Simulation summary

Task: estimate the HSE06 hybrid DFT result for Ta8AlGaGe2 [P422].
Answer: atomic volume 16.8 Å³/atom

Q: What does SCAN+rVV10 give for trigonal GeSiCSn [P3m1]?
A: The atomic volume is 18.3 Å³/atom.

Q: What does r2SCAN meta-GGA give for monoclinic ZrSc3Ag4Ga4 [C2/m]?
A: The atomic volume is 18.4 Å³/atom.

Q: What does GGA-PBEsol give for YOsGe3 [I4mm]?
A: The atomic volume is 18.9 Å³/atom.

Q: What does r2SCAN meta-GGA give for trigonal Ba2CaTe3 [P-3m1]?
A: The atomic volume is 40.0 Å³/atom.

Task: estimate the GGA-PBEsol result for triclinic BaSbO3 [P-1].
Answer: atomic volume 15.1 Å³/atom

Q: What does r²SCAN+D3(BJ) give for TeO3 [R-3c] (-1.6% uniaxial strain along [0001])?
A: The atomic volume is 11.3 Å³/atom.
Measurements on unstrained TeO3 (R-3c) find a volume of 11.35 Å³/atom (diffraction).

Q: What does PET-OMAD-S (machine-learned potential) give for TiCuZnGe [Pmmm]?
A: The atomic volume is 13.9 Å³/atom.

Q: What does GGA-PBEsol give for rhombohedral ScInS2 [R3m]?
A: The atomic volume is 21.5 Å³/atom.

Task: estimate the GGA-PBEsol result for Al6PAs2Sb3 [P3m1].
Answer: atomic volume 25.5 Å³/atom

Q: What does WC give for rhombohedral Sn3AsO4F3 [R3]?
A: The atomic volume is 17.2 Å³/atom.

Q: What does r²SCAN+rVV10 give for tetragonal ZrScRu2Co4C2 [I4/mmm]?
A: The atomic volume is 11.8 Å³/atom.